Task: estimate the LDA result for monoclinic PbGe2Br6 in C2/m (remark: doubtful: it relaxed to a cell whose proportions differ from the given one's by over 8%; without LO-TO splitting).
Answer: highest-frequency Γ mode without LO–TO splitting 212 cm-1

As measured, BeSe (F-43m) has a highest zone-centre phonon of 501 cm⁻¹ (film, Raman scattering).
Task: estimate the HSE06 result for zinc-blende BeSe (+2.4% equibiaxial strain in (111)) (remark: without LO-TO splitting).
Answer: highest-frequency Γ mode without LO–TO splitting 504 cm-1